Simulation summary

1. rhombohedral CsGeBr3 in R3m, +1.5% shear strain between [0001] and [11-20]: HSE06@PBE theoretical minimum vertical band gap 0.960 eV
2. monoclinic Ti3SiO8 in C2/m, +2% biaxial strain in the (001) plane: GW (G0W0 from PBE) theoretical minimum vertical band gap 2.748 eV
3. tetragonal GaInYN3 in I4mm: GGA-PBE (remark: doubtful: the gap is so narrow that the bands may be crossed or inverted) theoretical minimum vertical band gap 0.138 eV
4. CuAu-ordered GaAs0.5P0.5, +3% biaxial strain in the (001) plane, other dimensions held: GW (G0W0 from PBE) theoretical minimum vertical band gap 0.707 eV; vs experimental value: GaAs0.5P0.5 (alloy, F-43m): smallest direct gap = 2.04 eV (polycrystal, 1e+17 carriers per cm³, 300 K, electroreflectance)
5. trigonal HfCe2O6 in P-3m1: HSE theoretical minimum vertical band gap 3.327 eV
6. rhombohedral CdCl2 in R-3m: optB88-vdW theoretical minimum vertical band gap 3.462 eV; vs experimental value: band gap = 6.4 eV (single crystal, near-normal-incidence reflectance)
7. trigonal YLaO3 in P-3m1: GW (G0W0 from PBE) theoretical minimum vertical band gap 5.787 eV
8. monoclinic CuAsBr4 in C2/m, at 1 GPa: LDA theoretical minimum vertical band gap 0.263 eV